Calculated properties

Calculations on stibnite antimony sulfide (r2SCAN+rVV10 optimized structure) with PBE0 yield a calculated minimum direct band gap of 2.57 eV. Experiment gives it a smallest direct gap of 1.72 eV (single crystal, direct, optical absorption).
With r²SCAN+D3, we obtain for zinc-blende indium(III) phosphide a TO phonon wavenumber at the Brillouin zone centre of 301 cm⁻¹. When it is measured, the zone-centre TO phonon is 9.11 THz, or 304 cm⁻¹ (cubic).
Calculations on hexagonal InGaO3 in P63/mmc with revPBE yield a cell volume per atom of 12.2 Å³ per atom. As measured, it has a volume of 11.42 Å³/atom (diffraction).
With r²SCAN with independent particles and G0W0's gap, we obtain for calcium metatantalate in Pnma (r2SCAN-optimized structure) a high-frequency dielectric constant of 4.17.